DFT results

At the MACE-MPA-0 (machine-learned potential) level, GeSi2N4 (Pm) (+3% biaxial strain in the (001) plane, other dimensions held) shows an E(ε) − E(0) of 28.94 meV atom⁻¹ and a mean in-plane stress σ∥ (positive = tensile) of 12.68 GPa.
At the r²SCAN level, PtIrCoRuSi8 (#25) ((001) plane strained biaxially by -1.2%) shows a computed energy gap of 0.00 eV.
At the PBE+U level, the cadmium manganese vanadium oxide CdMnV2O6 (#7) shows a formation enthalpy of -2.15 eV per atom.
According to GGA-PBEsol, cubic MgNaF3 has a V/N of 11.8 Å3/atom. When MgNaF3 (Pnma) is measured, the volume is 11.29 Å³/atom (diffraction).
According to GGA-PBEsol, YRh3C (Pm-3m) has a lowest optical phonon frequency at Γ (imaginary shown as negative) of 117.0 1/cm.
At the PW91 level, Cu3Ag3Sn2 (Pmm2) (+2% biaxial strain in the (001) plane) shows a near-Fermi-level density of states (DOS, window half-width ≈ 0.2 eV) of 0.260 states/eV per atom.
According to HSE06@PBE, a sheet of BiSbTe3 (+0.75% biaxial strain in its plane) has an ionization potential (IP) of 5.37 eV.
According to GGA-PBEsol, β-AlLi ((111) plane strained biaxially by +1%) has a lattice parameter a of 6.357 Å, a calculated density of 1.754 g cm⁻³, an average nearest-neighbor distance ⟨dNN⟩ of 2.728 Å, a minimum first-shell coordination distance d_min of Al of 2.731 Å, a longest Al–neighbour distance in the first coordination sphere of 2.760 Å and an out-of-plane strain normal to (111) of -0.256 %. Experimentally, unstrained AlLi (δ (B32), Fd-3m) has a = 6.38 Å. Experimentally, unstrained AlLi (δ, cubic, Fd-3m) has a density of 1.725 g/cm³.
According to GGA-PBEsol, Zn3CdSeTe3 (#25) has an effective mass of electrons of 0.08 m0.
At the GGA-PBEsol level, Sc2Ga2Al3N7 (Cm) (-2.4% biaxial strain in the (001) plane) shows a lattice parameter a of 9.158 Å, a b lattice parameter of 4.198 Å, a c of 6.807 Å, a calculated density of 5.243 g cm⁻³, an average nearest-neighbor distance ⟨dNN⟩ of 2.003 Å and a minimum first-shell coordination distance d_min of Sc of 2.099 Å.
According to MACE-MPA-0 (machine-learned potential), Ba2BeO3 (Cmce) has an arithmetic mean of the Voigt and Reuss shear moduli of 36.11 GPa, a Young's modulus (Voigt–Reuss–Hill average) of 94.20 GPa, a ν (Hill average) of 0.304, a longitudinal wave velocity of the polycrystalline aggregate of 4.758 km/s, a speed of sound (shear waves, polycrystal) of 2.523 km/s and an elastic Debye temperature θD of 331.9 K.
According to r2SCANh, ordered Cd0.5Hg0.5Br2 (#115) has a computed direct band gap of 2.754 eV.
At the GGA-PBE level, Hf2CSi (#166) ((0001) plane strained biaxially by -1%) shows a V/N of 15.5 Å3/atom.
According to PBE+D3(BJ), a 2D form of InBiSb2Te6 (biaxial in-plane strain ε = +1.2%) has a computed energy gap of 0.44 eV.
At the HSE level, Mg2SiMoO7 (#8) shows a computed direct band gap of 4.107 eV.
At the GGA-PBE level, NiCo2Ag (P4/mmm) shows a calculated density of 9.359 g cm⁻³, an average nearest-neighbor distance ⟨dNN⟩ of 2.569 Å, a lattice parameter a of 3.632 Å, a c of 3.825 Å and a mean bond length between the Ni site and its 12 nearest neighbours of 2.614 Å.